NbMo [Cmmm], (010) surface, 9.2 Å film
functional: AM05
work function: 4.11 eV

RhIr3O8 [Cmmm], In substituting for Ir (site 2 of 2), 1 in 6
functional: DFT (PBE)
density of states within about 0.4 eV of the Fermi level: 0.485 states/eV per atom

SnCuO2 [P4mm], sheet, 2 layers
functional: PBE+D3(BJ)
remark: doubtful
density of states within about 0.2 eV of the Fermi level: 0.287 states/eV per atom

Al₄As₃P [R3m], P-site O (O_P), substitution level 1/4
functional: DFT (r2SCAN)
substitution energy: -1.17 eV

rutile SnO2 [P42/mnm], (100) surface, 11.9 Å film
functional: DFT (LDA)
ionization energy: 8.35 eV
measured: SnO2 (rutile, P42/mnm): ionisation energy 8.5 eV

Hg₂SeTe [P4̄m2]
functional: DFT (PBE)
bulk modulus: 38 GPa

B2 GaCo [Pm-3m]
functional: WC
density of states within about 0.2 eV of the Fermi level: 0.651 states/eV per atom
mean Fermi velocity: 2.513 10⁵ m/s

Ga2SeS [P3m1], sheet, 3 layers
functional: SCAN
remark: doubtful
electron affinity: 4.41 eV

(001) FeB-type NiY surface [Pnma], 8.2 Å thick
functional: DFT (PBE)
surface energy: 1.29 J/m2

TiSSe [R3m]
functional: DFT (LDA)
remark: doubtful
density of states within about 0.2 eV of the Fermi level: 0.290 states/eV per atom

indium nitride InN
functional: hybrid DFT (HSE06)
theoretical smallest direct gap: 0.745 eV
measured: band gap 0.7 eV (photoluminescence)

As₂Ga₃Sb [P3m1], neutral As-on-Sb antisite (As_Sb) (site 2 of 2), 36-atom simulation cell, with respect to the elemental phases
functional: DFT (PBE)
defect formation energy: -0.48 eV

rutile (O₂Ti), (110) facet, 12.9 Å thick
functional: DFT (PBE)
remark: doubtful: it includes the strain energy of another functional's geometry
surface energy: 0.29 J/m2
measured: O2Ti (rutile, P42/mnm): mean surface energy 2.2 J/m² (calorimetry)

scandium copper sulfide ScCuS₂ [P3m1], (112̄0) facet, 5.6 Å thick
functional: DFT (PBEsol)
electron affinity: 4.04 eV

wurtzite GaN [P63mc]
functional: revPBE+D3(BJ)
theoretical band gap: 1.98 eV
measured: band gap 3.44 eV (hexagonal, 298 K)

Mo₃NbS₆Se₆W₂ [P6̄2m]
functional: GFN1-xTB (tight binding)
volume: 18.0 Å³/atom

(100) AsNbSi surface [P4/nmm], 5.3 Å thick
functional: DFT (PBE)
mean distance to the nearest neighbour: 2.590 Å
distance between the film's outermost nuclei: 3.471 Å
shortest distance between two atoms: 2.470 Å

CoIr [P4/mmm]
functional: PET-OMat-S (machine-learned potential)
bulk modulus: 222 GPa

titanium tin selenide TiSn₂Se₆, Se-site As (As_Se) (next to 3 Sn) in a sheet, substitution level 1/18
functional: DFT (PBE)
work function: 5.99 eV

(110) GeO₄Si surface [C222₁], 15.0 Å thick
functional: vdW-DF-cx
remark: doubtful: it includes the strain energy of another functional's geometry
surface energy: 1.18 J/m2

HfMoS₃Te [P3m1], neutral S monovacancy (V_S) (site 3 of 3), 24-atom simulation cell, with respect to the elemental phases
functional: rev-vdW-DF2
defect formation energy: 3.58 eV

delafossite CoO₂Pd [R3̄m], Co-site Fe (Fe_Co), x_Fe = 14.3%
functional: DFT (LDA)
remark: doubtful
net spin moment of the cell: 0.678 μB

indium gallium aluminum antimonide InGa₂Al₂Sb₅ [R3m]
functional: PET-MAD-S 1.6 (machine-learned potential)
volume: 30.3 Å³/atom

scandium indium telluride ScIn₃Te₄, film, in (100) orientation,, roughly 8 angstroms thick
functional: PW91
ionization energy: 5.05 eV